Calculated properties

When BaSeF6 in C2 is calculated with HSE12s, the calculated smallest direct gap is 5.980 eV and the 50th-percentile optical transition energy is 10.66 eV. When intermetallic Ta5W3 in R32 (uniaxially strained by +2% along [0001]) is calculated with EAM (force field), the ΔE vs. the undeformed cell is 3.719 meV atom⁻¹ and the uniaxial stress (+ tensile, − compressive) is 3.444 GPa. When In2Ga2N3As in R3m is calculated with PBEsol, the V/N is 16.0 Å³ per atom. We ran HSE06 on tetragonal SrSnO3 in I4/mcm (at a pressure of 3 GPa) and found that its V/N is 13.0 Å³ per atom. As measured, SrSnO3 (Pnma) at ambient pressure has a volume of 13.07 Å³/atom (diffraction). When MAX-phase Zr2GaC is calculated with PBEsol, the V/N is 16.6 Å³ per atom. When TaNiGe (tantalum nickel germanide) in Imm2 is calculated with r2SCAN, the D(E) averaged from about 0.2 eV below to about 0.2 eV above EF is 0.444 states/eV per atom and the energy relative to the Pnma phase is 73.20 meV atom⁻¹. When Hg3Be4S3Te4 in R3m is calculated with r2SCAN, the heat of formation is -0.35 eV atom⁻¹. When TaAu2 in P6/mmm is calculated with PBEsol, the heat of formation is -0.09 eV atom⁻¹.